Simulation summary

YbCoIn₅ (P4/mmm) | DFT-r2SCAN (remark: doubtful: the average over energy may be far from the value at the Fermi level itself, and can even change the other way) | N(E) within ~0.4 eV of EF 1.399 states/eV per atom
Si₂GeSn (P2/m), In replacing Si (InSi) (next to 1 Ge and 3 Si), 1 out of 16 | WC | theoretical occupied-unoccupied gap 0.000 eV
HCdOF, (010) film, about 11 Å thick (on the ordered crystal's own axes), with Br for the outermost F | PBEsol+D3(BJ) | EA 5.1 eV
Ti₃Nb₂C₂N₃ (I4/mmm), P replacing N (PN) (next to 2 Nb and 4 Ti), 1 out of 15 | DFT-r2SCAN | ΔE_sub 3.0 eV
D022 NbAl3 (I4/mmm), In substituting for Nb, 11.1% In | DFT-HSE06 | N(E) within ~0.4 eV of EF 0.199 states/eV per atom
BaGe₂P₂ (P4₂mc), Ca replacing Ba (CaBa) (14-fold site), 1 out of 8 | DFT-r2SCAN | a-axis lattice constant 7.634 Å | c 8.504 Å | doped-site bond distance d_avg, averaged over the 14 nearest neighbours 3.523 Å | lattice volume change on a per-atom basis -1.093 %
Y₅Si₃ (P6₃/mcm), Be replacing Si (BeSi), 1 out of 18 | OFR2 (remark: doubtful: it includes the strain energy of another functional's geometry) | ΔE_sub 2.5 eV
Zr₂Ga (P6₃/mmc) | DFT-HSE06 (remark: doubtful: it includes the strain energy of another functional's geometry) | heat of formation -0.5 eV atom⁻¹ [expt.: Zr2Ga (I4/mcm): formation enthalpy -160.2 kJ/mol (powder, high-temperature direct synthesis calorimetry)]
Hf3Sn2S5Se5 (P3m1), Ga substituting for Sn (site 2 of 2), 1 in 6 | DFT-HSE06 | theoretical occupied-unoccupied gap 0.000 eV
HgZn₂Te₃ (Imm2), (010) slab, 19.7 Å slab | HISS+SOC | EA 3.7 eV
TaNb₂Al₉ (C2/m), (100) slab, 4.3 Å slab | DFT (LDA) | work function Φ 4.1 eV
Rb₃NbSeTe₃ (R3m), neutral Rb monovacancy (VRb), 32-atom supercell, elemental reference states | DFT-HSE06 (remark: doubtful: it includes the strain energy of another functional's geometry) | defect formation enthalpy ΔHf 3.2 eV